{"compound": "alpha-Sn", "space_group": "Fd-3m, cubic", "system": "(311) surface, 10.0 Å thick hydrogen-passivated film", "method": "PBE", "electron affinity (EA) [eV]": 4.42}
{"compound": "ordered Sc0.5Al0.5N", "space_group": "P4/mmm, tetragonal", "system": "(110) surface, slab thickness = 15.0 Å", "method": "r²SCAN+D3(BJ)-ATM", "E_vac − E_VBM [eV]": 3.74}
{"compound": "GeSi5N8", "space_group": "F-43m", "system": "neutral N vacancy (next to 4 Si), 28-atom cell", "method": "PBEsol", "average outward displacement of the defect's nearest neighbors [angstrom]": 0.010, "max. displacement of host atoms [angstrom]": 0.059}
{"compound": "Ta2CAl", "space_group": "R-3m, rhombohedral", "system": "(11-20) surface, slab thickness = 7.7 Å", "method": "MS2", "E_vac − E_F [eV]": 3.76}
{"compound": "CaMnBi2", "space_group": "P4/nmm", "system": "(100) surface, 6.8 Å film", "method": "PBE", "remark": "not the ground state", "E_vac − E_F [eV]": 3.31}
{"compound": "HfSSe", "space_group": "P3m1, trigonal", "system": "H(i)[0] center, 27 atoms per supercell, pure elements as reference", "method": "PBE+D3(BJ)", "formation energy [eV]": 0.80}
{"compound": "Ni2AuCuSn4", "space_group": "P2/m, monoclinic", "system": "Co(Ni) center (next to 2 Cu and 6 Sn), substitution level 1/8", "method": "PBEsol", "N(E) within ~0.4 eV of E_F [states/eV per atom]": 0.453}
{"compound": "ordered InP0.6As0.4", "space_group": "Cm, monoclinic", "system": "V(P)[0] center (site 2 of 3), 30-site supercell", "method": "PBEsol", "computed width of the largest electronic gap close to E_F [eV]": 0.529, "computed energy gap between occupied and unoccupied states [eV]": 0.000, "lab value": "InP0.6As0.4 (alloy, F-43m): band gap = 0.93 eV (film, 4 K, photoluminescence)"}
{"compound": "LiSi2N3", "space_group": "Cmc21, orthorhombic", "system": "H(i)[0] center, 36-site supercell", "method": "r²SCAN", "computed width of the largest electronic gap close to E_F [eV]": 3.307, "computed energy gap between occupied and unoccupied states [eV]": 1.491, "lab value": "undoped LiSi2N3 (Cmc21): band gap = 6.4 eV (powder)"}
{"compound": "Nb3Ga2", "space_group": "P4/mbm", "system": "(100) surface, 3.5 Å film", "method": "PBEsol", "E_vac − E_F [eV]": 4.30}
{"compound": "SrSiN2", "space_group": "P21/c, monoclinic", "system": "V(Sr)[0] center, 32 atoms per supercell, pure elements as reference", "method": "PBEsol", "formation energy [eV]": 5.74}
{"compound": "AsSbSeTe2", "space_group": "R3m, rhombohedral", "method": "PW91", "computed E_g^dir [eV]": 0.254}